We ran SCAN on CaCo2S4 in No. 227 and found that its theoretical band-gap energy is 1.5 eV.
When HfWO4 in No. 65 is calculated with PBEsol, the DOS near EF (about ±0.2 eV) is 0.712 states/eV per atom, the modulus of rigidity (Hill average) is 80.34 GPa, the isotropic Young's modulus in the Voigt–Reuss–Hill (VRH) scheme is 218.0 GPa, the polycrystalline Poisson's ratio ν (Hill average) is 0.357, the polycrystalline longitudinal sound velocity is 6.014 km s⁻¹ and the polycrystalline transverse sound velocity is 2.838 km s⁻¹.
We ran AM05 on substitutional Ga on the Pb site (Ga_Pb) (site 1 of 3) in ordered PbS0.2Se0.8 in No. 12 (1 in 15) and found that its theoretical maximum gap around the Fermi energy is 0.291 eV and its theoretical highest occupied to lowest unoccupied eigenvalue gap is 0.000 eV.
When a (100)-oriented surface of Sc5AlN6 in No. 12 (19.9 Å film) is calculated with r²SCAN, the conduction band minimum below the vacuum level is 3.0 eV.
When Y3In3Ga2N8 in No. 8 is calculated with LDA (remark: doubtful), the reciprocal of the direction-averaged inverse hole effective mass is 0.994 m₀.
We ran PBE on a (010)-oriented surface of Si4C3Ge in No. 8 (8.1 Å film) and found that its E_surf is 0.9 J/m2.
We ran PBEsol on the (11-20) surface of NiPt in P-6m2 (5.4 Å film) and found that its WF is 5.2 eV.
When Mg2TiGeO6 in R3 is calculated with r²SCAN, the enthalpy of formation is -2.8 eV per atom.
When LaIrSi3 in No. 107 is calculated with RPBE, the DOS near EF (about ±0.2 eV) is 0.310 states/eV per atom.
We ran PBEsol on substitutional C on the N site (C_N) (next to 4 Hf and 2 Ti) in Hf2ZrTiN4 in No. 47 (12.5% C) and found that its lattice parameter a is 3.154 angstrom, its b-axis lattice constant is 4.462 angstrom, its c is 6.319 angstrom, its ⟨dNN⟩ (dopant site, 6-fold coordination) is 2.184 angstrom and its atomic volume change ΔΩ/Ω0 is 1.087 %.
When a freestanding sheet of HfZrSe2Te2 in No. 6 (2 layers) is calculated with PBE+D3(BJ) (remark: doubtful), the WF is 4.8 eV.
When Si substituting for P in a sheet of P (1 in 32) is calculated with PBEsol, the total spin magnetic moment of the cell is 1 μ_B and the max. atomic spin moment ms is 0.195 μ_B.
We ran PET-OMat-S (machine-learned potential) on Ta2W2CN3 in No. 44 and found that its V/N is 11 Å³ per atom.
When Ti4Al2CN in No. 164 is calculated with PBE, the DOS near EF (about ±0.2 eV) is 0.440 states/eV per atom.
When a (110)-oriented surface of CsCl-type RuZr (11.4 Å film) is calculated with PBEsol, the WF is 4.2 eV.
When Ba2Mg in I4/mcm is calculated with MACE-MPA-0 (machine-learned potential) (remark: without LO-TO splitting), the highest optical phonon frequency at Γ is 129 cm^-1.
We ran PBE on ordered KBr0.75Cl0.25 in No. 221 and found that its lattice parameter a is 6.612 angstrom.
When a freestanding sheet of B2PN is calculated with MACE-MPA-0+D3(BJ) (machine-learned potential), the average two-dimensional elastic modulus E2D is 82.69 N/m.
We ran PBEsol on Ga2Al6SiN7 in No. 6 (far pair) and found that its pair interaction energy (negative = attractive) is -0.958 eV.
When neutral interstitial C (C_i) in AgCrTe2 in No. 160 (28-atom cell, from the pure elements) is calculated with LDA (remark: doubtful: it includes the strain energy of another functional's geometry), the E_f is 2.9 eV.
As measured, Mo0.5W0.5Se2 (monolayer, P63/mmc) has an optical gap of 1.57 eV (monolayer, 300 K, photoluminescence). We ran PBE+D3(BJ) on ordered Mo0.5W0.5Se2 in No. 164 and found that its theoretical maximum gap around the Fermi energy is 0.790 eV and its theoretical highest occupied to lowest unoccupied eigenvalue gap is 0.790 eV.
We ran r2SCAN+rVV10 on substitutional Zr on the Hf site (Zr_Hf) (site 1 of 6) in Hf6CN3 in No. 6 (16.7% Zr) and found that its DOS near EF (about ±0.4 eV) is 0.393 states/eV per atom.
When Hf2ZrS6 in No. 12 is calculated with HSE06@PBE, the theoretical band-gap energy is 1.7 eV.
We ran PBE on LiNiOS in No. 160 and found that its V/N is 12 Å³ per atom.